Computed values

Within GGA-PBEsol, Sr3SnTe4 (space group Pm-3m) (remark: doubtful) is found to have an average high-frequency dielectric constant of 10.21 and a directionally averaged long-wavelength refractive index of 3.195.

Within r²SCAN, B1 tantalum carbide (+0.5% biaxial strain parallel to (001)) is found to have a minimum optical phonon frequency ω_min at the Γ point (imaginary modes negative) of 525.0 cm⁻¹, a basal-plane ρe-ph at 300 K of 22.01 micro-ohm cm, a 300 K lattice-scattering resistivity along c of 19.54 micro-ohm cm, an electron-phonon mass enhancement parameter λ of 1.022 and an electron mean free path λ (300 K) of 3.430 nm. Measurements on unstrained TaC (fcc, Fm-3m) find a resistivity of 30 μΩ cm (pyrolytic deposit) and a resistivity of 30 μΩ cm (293 K). Measurements on unstrained TaC (rock salt, Fm-3m) find an electron–phonon coupling constant of 0.65 (powder, by McMillan's formula, specific heat and Tc with McMillan formula).

TiIrCoAl (space group P4mm) was studied in PET-OMat-S (machine-learned potential), where its enthalpy of formation equals -0.74 eV/atom.

Within GGA-PBEsol, Ti3W3Al2 (space group R32) is found to have a minimum optical phonon frequency ω_min at the Γ point (imaginary modes negative) of 70.32 cm⁻¹.

full-Heusler LuPd2Sn was studied in PET-OMAD-S (machine-learned potential), where its modulus of rigidity (Hill average) equals 31.17 GPa, its modulus of elasticity (Hill average) equals 86.09 GPa, its c11 equals 142.8 GPa, its c12 equals 109.2 GPa, its c44 equals 47.11 GPa and its νH equals 0.381.

Within GGA-PBEsol, RuRhAl2 (space group P4/mmm) is found to have an average volume per atom of 13.1 Å^3/atom.

Mg3NF3 (space group Pm-3m) (+2.4% biaxial strain parallel to (111)) was studied in GGA-PBEsol, where its calculated Eg equals 3.34 eV.

shandite-type Ni3Sn2S2 (space group R-3m) (at 7.5 GPa) was studied in GGA-PBEsol, where its average volume per atom equals 14.7 Å^3/atom. Measurements on Ni3Sn2S2 (R-3m) at ambient pressure find a volume of 16.25 Å³/atom (diffraction).